First-principles data

compound  space group  case  observed  theory  remark  result
InGa4AlP6  P3m1  Ti_Ga (site 1 of 4), 1/12 substitution  -  GGA-PBEsol  -  cell spin magnetic moment 1 μB; maximum site-projected spin moment 0.655 μB
Co2Si  Pnma  -  volume 10.89 Å³/atom (diffraction)  GGA-PBE  -  cell volume per atom 11 Å3/atom
W2Mo  Cmme  (110) surface, 3.8 Å thick film  -  r2SCAN meta-GGA  -  WF 4.2 eV
hafnium titanate  Pmn2_1  (100) surface, 5.8 Å thick film  -  GGA-PBEsol  -  average nearest-neighbor distance 1.836 Å; z_max − z_min of the slab's atomic positions 5.125 Å; shortest interatomic distance 1.801 Å
nickel disilicide  Immm  In_Si, +2% (110) epitaxial strain, dopant fraction 1/16  -  GGA-PBEsol  -  unit-cell edge length a 3.808 Å; b-axis lattice constant 3.887 Å; lattice parameter c 5.497 Å; average nearest-neighbor distance at the 4-coordinate dopant site 2.473 Å; lattice volume change on a per-atom basis 1.581 %
Ni2AuSn  Fm-3m  (110) surface, 8.6 Å film  -  PET-OMat-S (machine-learned potential)  -  E_surf 1.0 J/m^2
tantalum diphosphide  I4/mmm  neutral Ta_P, 27-atom supercell, P-rich conditions  -  MACE-MPA-0 (machine-learned potential)  -  E_form 2.1 eV
WSSe  P-6m2  neutral S-on-W antisite (next to 6 S), 24-atom cell, from the pure elements  -  PET-OMat-S (machine-learned potential)  doubtful: it includes the strain energy of another functional's geometry  E_form 5.5 eV
KNaH2  P4/mmm  (110) surface, 10.3 Å thick film  -  HSE06 hybrid DFT  -  calculated min. direct gap 3.905 eV
carbon dioxide  P3_121  -  -  GGA-PBEsol  -  formation energy per atom -0.9 eV/atom
TiIrSi2  P2_1/m  (010) surface, 4.0 Å thick film  -  GGA-PBE  doubtful: it includes the strain energy of another functional's geometry  E_surf 1.5 J/m^2
WRh3  P63/mmc  neutral W vacancy, under +1% of biaxial strain in the (0001) plane, 24-atom cell  -  GGA-PBE  -  average outward displacement of the defect's nearest neighbors 0.007 Å; maximum atomic displacement in the host lattice 0.048 Å